Computed values

* monoclinic Ni₃Sn₄ (C2/m), shear strain of +3.6% between the [010] and [100] directions: DFT (r2SCAN) (remark: without LO-TO splitting) ω_max(Γ) 242 cm^-1
* CaNiF6 (R-3), +4.5% uniaxial strain along [1-100]: DFT (PBEsol) (remark: without LO-TO splitting) ω_max(Γ) 625 cm^-1
* Mo2MnVPt4 (Cmmm): DFT (r2SCAN) (remark: doubtful; without LO-TO splitting) ω_max(Γ) 266 cm^-1
* cubic Fe₇Pd (Im3̄m): DFT (PBEsol) (remark: without LO-TO splitting) ω_max(Γ) 322 cm^-1
* tetragonal LaLuCu₂O₂Te₂ (P4mm), in the LaLuCu₂O₂Se₂ lattice: PBEsol+U (remark: without LO-TO splitting) ω_max(Γ) 499 cm^-1
* TbCo2B2 (I4/mmm): MACE-MPA-0 (machine-learned potential) (remark: not the ground state; without LO-TO splitting) ω_max(Γ) 555 cm^-1
* trigonal lithium hexafluorotitanate (P3̄1m): DFT (PBEsol) (remark: without LO-TO splitting) ω_max(Γ) 591 cm^-1
* trigonal Mg₂Zn₂SSe₃ (P3m1), [112̄0] axis strained uniaxially by +1%: DFT (r2SCAN) (remark: without LO-TO splitting) ω_max(Γ) 371 cm^-1
* orthorhombic InAlPSb (Pmm2), in the InGaPSb lattice: DFT (PBEsol) (remark: without LO-TO splitting) ω_max(Γ) 379 cm^-1
* YGaH6 (R-3m), +2% biaxial strain in the (0001) plane: PET-OMAD-S (machine-learned potential) (remark: without LO-TO splitting) ω_max(Γ) 1547 cm^-1
* K2ThSnS4 (P2/m): hybrid DFT (HSE06) (remark: without LO-TO splitting) ω_max(Γ) 292 cm^-1
* RbLiZnF6 (P312): HISS (remark: doubtful: the run may have ended in a false, metastable or unconverged electronic or spin state; without LO-TO splitting) ω_max(Γ) 778 cm^-1
* SiF4 (I-43m), at 2 GPa: rVV10 (remark: without LO-TO splitting) ω_max(Γ) 925 cm^-1
* TiAl2 (Cmmm), -1% biaxial strain in the (100) plane: DFT (PBEsol) (remark: without LO-TO splitting) ω_max(Γ) 368 cm^-1
* trigonal RbGaGeBr₆ (P312), in the RbScGeBr₆ lattice: DFT (r2SCAN) (remark: without LO-TO splitting) ω_max(Γ) 201 cm^-1
* Cd3ZnSTe3 (R3m), +3% biaxial strain in the (11-20) plane, other dimensions held: hybrid DFT (HSE06) (remark: without LO-TO splitting) ω_max(Γ) 248 cm^-1
* 1T-palladium diselenide (P3̄m1), [0001] axis strained uniaxially by -1%: hybrid DFT (HSE06) (remark: without LO-TO splitting) ω_max(Γ) 247 cm^-1; vs expt.: unstrained PdSe2 (orthorhombic puckered pentagonal layered, Pbca): highest zone-centre phonon 271.5 cm⁻¹ (300 K, Raman)
* tetragonal Cu₄MnSe₄ (I4̄2m), at a pressure of 8 GPa: DFT (r2SCAN) (remark: without LO-TO splitting) ω_max(Γ) 286 cm^-1
* monoclinic In₃GaP₂Sb₂ (C2), +1% isotropic strain within the (100) plane: MACE-MPA-0 (machine-learned potential) (remark: without LO-TO splitting) ω_max(Γ) 312 cm^-1
* monoclinic lithium fluorosulfate (C2/m), -1.5% isotropic strain within the (001) plane: HSE06+D3(BJ) (remark: without LO-TO splitting) ω_max(Γ) 1371 cm^-1
* trigonal Al₃PSb₂ (P3m1): DFT (r2SCAN) (remark: without LO-TO splitting) ω_max(Γ) 433 cm^-1
* Ga5AlN2P4 (P3m1), +1.6% biaxial strain in the (11-20) plane, other dimensions held: DFT (PBEsol) (remark: without LO-TO splitting) ω_max(Γ) 595 cm^-1
* tetragonal LaCoP (I4₁md), +1.6% isotropic strain within the (001) plane: PET-OMat-S (machine-learned potential) (remark: without LO-TO splitting) ω_max(Γ) 320 cm^-1
* B19 WIr (Pmma), -0.75% biaxial strain in the (010) plane: DFT (PBEsol) (remark: without LO-TO splitting) ω_max(Γ) 196 cm^-1